Experiment gives MgF2 (P42/mnm) a formation enthalpy of -1124 kJ/mol (298 K, fluorine bomb calorimetry). Within GGA-PBE, rutile-type MgF₂ is found to have an enthalpy of formation of -3.5 eV atom⁻¹. tetragonal TaScSr₂O₆ (space group P4/mmm) was studied in SevenNet-0 (machine-learned potential), where its elastic tensor component C44 equals 62.85 GPa. Within PET-OMAD-S (machine-learned potential), In2GaN3 (space group P-3m1) (+1.5% biaxial strain in the (10-10) plane) is found to have a wavenumber of the lowest-lying optical phonon at the Brillouin zone centre (negative if imaginary) of -43.69 cm-1. Within GGA-PBEsol, Mg3SeTe2 (space group P3m1) is found to have a low-frequency dielectric constant of 8. Within PET-OMat-S (machine-learned potential), orthorhombic Al₂In₃P₂Sb₃ (space group Imm2) is found to have a Hill-averaged shear modulus G_H of 25.05 GPa and an E_VRH of 64.22 GPa. Within GGA-PBEsol, tetragonal FeMgO₂ (space group P4/mmm) (remark: doubtful: it includes the strain energy of another functional's geometry) is found to have an enthalpy of formation of -1.6 eV atom⁻¹. Within GGA-PBE, tetragonal TiRuSrBaO₆ (space group P4₂/mmc) is found to have an enthalpy of formation of -2.5 eV atom⁻¹. Within r²SCAN+rVV10, monoclinic SnGe₃Si₂N₈ (space group Pm) (sheared by +4.5% between the [001] and [010] axes) (remark: doubtful) is found to have a hole eff. mass (directional harmonic avg.) of 1.842 m_0. Experiment gives CoB (Pnma) a volume of 7.86 Å³/atom (diffraction). Within MACE-MPA-0 (machine-learned potential), orthorhombic CoB (space group Cmcm) is found to have a volume per atom of 8 Å^3/atom. orthorhombic Zr₂Sr₂P₃Cl₃ (space group Amm2) (1 GPa) was studied in GGA-PBE, where its computed band gap equals 0.0 eV. Within GGA-PBEsol, triclinic Li₄GeO₄ (space group P-1) ((001) biaxial strain, ε = -2%) is found to have a d_max from Ge to its first coordination shell of 1.780 angstrom and a lattice strain perpendicular to the (001) planes of 1.288 %. monoclinic Co₂MnK₂O₄ (space group Cc) was studied in PBE+U, where its highest spin magnetic moment among all atomic sites equals 4.520 μ_B. Within LDA, tetragonal In₂NSb (space group P-4m2) (remark: doubtful) is found to have an average DOS within approximately ±0.2 eV of the Fermi level of 0.385 states/eV per atom and an average Fermi velocity of 5.431 10⁵ m/s. orthorhombic GeSi₂O₆ (space group C222) was studied in PBE0@PBE, where its computed minimum direct band gap equals 7.394 eV. When Fe0.5Ni0.5 (alloy, Fm-3m) is measured, the saturation moment per atom is 1.69 μB (experimental value quoted from Swartzendruber et al.). rhombohedral FeNi (space group R-3m) was studied in GGA-PBE, where its magnetic moment per atom equals 1.6 μ_B/atom. Within PET-OMAD-S (machine-learned potential), rhombohedral Cu₄CdS₅ (space group R3m) is found to have a Hill-averaged shear modulus G_H of 17.15 GPa, an E_VRH of 48.15 GPa, an elastic tensor component C11 of 105.1 GPa, an elastic tensor component C12 of 72.79 GPa, an elastic tensor component C13 of 66.30 GPa and an elastic tensor component C33 of 132.1 GPa.